DFT results

When orthorhombic MnCo₃ (Pmmm) is calculated with DFT (LDA) (remark: doubtful), the magnetic moment per atom is 0.26 μB/atom. As measured, Co0.75Mn0.25 (alloy, Fm-3m) has a saturation moment per atom of 0.5 μB (magnetisation).